- NaSn2As2 (space group R-3m), -1.5% uniaxial strain along [1-100]: rev-vdW-DF2 theoretical band gap E_g 0.00 eV; vs experiment: unstrained NaSn2As2 (R-3m): band gap 0 eV (a metal, no gap)
- Si3Ge5 (space group R3m): DFT-r2SCAN theoretical density 4.277 g/cm3, average nearest-neighbor distance 2.401 angstrom, lattice parameter a 3.946 angstrom, cell parameter along the c axis 38.64 angstrom, average distance from the Si site to its 4 nearest neighbors 2.394 angstrom
- Zr2VAu (space group P4/mmm): AM05 (remark: doubtful: it includes the strain energy of another functional's geometry) formation energy per atom -0.21 eV/atom
- C5H5NO3S (space group P21/c), at 4 GPa: r2SCAN+D3(BJ) min. optical phonon freq. at Γ (imag. as negative) 35.72 cm⁻¹